DFT results

| Compound | Space group | System | Method | Remark | Theoretical electronic band gap [eV] | experimental value |
|---|---|---|---|---|---|---|
| WCoPt | Imm2 | - | DFT-LDA | - | 0.00 | - |
| LaNi2Zn5 | - | (010) film, about 7 Å thick (on the ordered crystal's own axes), with Hg for the outermost Zn | GGA-PBEsol | - | 0.00 | - |
| kotulskite (PdTe) | P6_3/mmc | (10-10) surface, d_slab = 14.4 Å | HSE06 hybrid DFT | - | 0.00 | bulk PdTe (NiAs type, P63/mmc): band gap = 0 eV (a metal, no gap) |
| Cu2HfS3 | P21/m | - | DFT-LDA | - | 0.54 | - |
| pyrochlore Sc2Si2O7 | Fd-3m | - | DD-RSH-CAM | - | 7.35 | - |
| BiNbO4 | C2/c | (010) surface, d_slab = 11.2 Å | HISS+SOC | - | 3.94 | bulk BiNbO4 (phase not stated): band gap = 2.6 eV |
| Si7C | I-42m | - | HSE06 hybrid DFT | - | 0.96 | - |
| Ti2SiN | R-3m | - | GGA-PBEsol | - | 0.00 | - |
| Si2Te2I | P-1 | sheet, 2 layers | HSE12 | - | 2.37 | - |
| SiTe | P-3m1 | two-dimensional (2D) nanosheet, 1 monolayer | HSE03+SOC | doubtful | 0.26 | bulk SiTe (amorphous): optical gap = 1.24 eV (mobility edge to mobility edge transition, pump-probe reflectivity) |
| orthorhombic SrCuO2 | - | (100) surface, d_slab = 8.9 Å | HSE06 hybrid DFT | - | 0.00 | SrCuO2 (Cmcm): optical gap = 1.42 eV (roughly, for light polarised along the Cu–O chains, at 300 K, by optical absorption and photoreflectance, on a single crystal) |
| Ti2Ge | P63/mmc | (10-10) surface, 11.6 Å film | HSE06 hybrid DFT | - | 0.00 | - |
| MgGeN2 | I-42d | (110) surface, d_slab = 5.0 Å | HSE06 hybrid DFT | - | 2.68 | MgGeN2 (Pna21): band gap = 4.28 eV (film, optical transmittance) |
| Ti2N2O | Cmc2_1 | (010) surface, d_slab = 6.0 Å | GGA-PBEsol | - | 2.18 | - |
| CeTeCl | P4/nmm | - | HSE06 hybrid DFT | doubtful | 1.05 | - |
| Ca2Pd2Cu | Immm | (100) surface, d_slab = 8.5 Å | HISS | - | 0.00 | - |
| LaScPd2Ga2 | P-3m1 | (10-10) surface, d_slab = 3.8 Å | HSE03+SOC | - | 0.00 | - |
| AuAl | I4/mcm | (101) surface, d_slab = 10.5 Å | HSE06 hybrid DFT | - | 0.00 | bulk AuAl (monoclinic B31, P21/m): band gap = 0 eV (metallic, no gap) |
| W2C | - | (11-20) thin film, t ≈ 10 Å, outermost W atoms replaced with Nb | HSE06 hybrid DFT | - | 0.00 | - |
| Nb2AgF12 | P-1 | - | rev-vdW-DF2 | - | 0.00 | - |
| Ca3InN3 | P63/m | (0001) surface, 12.5 Å film | HSE06 hybrid DFT | - | 1.60 | - |
| Ag5Au3 | Pmm2 | - | mBEEF | - | 0.00 | - |
| NbCuSe2 | P6_3mc | (11-20) surface, d_slab = 5.3 Å | BEEF-vdW | - | 0.00 | - |
| TiNbAl3Pt3 | Pmm2 | - | GGA-PBEsol | - | 0.00 | - |
| Ti5In2Sb | I4/mmm | (100) surface, d_slab = 6.2 Å | r2SCAN meta-GGA | - | 0.00 | - |
| BaPtIn3 | P4/nmm | (100) surface, d_slab = 4.8 Å | HSE12s | - | 0.00 | - |
| Mn2Fe3Pd3Ni2 | P4mm | - | HSEsol | not the ground state | 0.00 | - |
| B5PAs3Sb | R3m | (11-20) surface, d_slab = 6.8 Å | HSE06 hybrid DFT | - | 1.14 | - |
| W4MoSi10 | C2/m | (100) surface, d_slab = 8.3 Å | HSE06 hybrid DFT | - | 0.00 | - |
| D024 ZrPd3 | P6_3/mmc | (0001) surface, d_slab = 20.7 Å | r2SCAN meta-GGA | - | 0.00 | - |
| NaF3 | R-3m | (11-20) surface, d_slab = 3.7 Å | HLE17 | - | 3.06 | - |
| LaAlWO6 | P312 | (11-20) surface, d_slab = 5.1 Å | r2SCAN+D3(BJ) | - | 3.36 | - |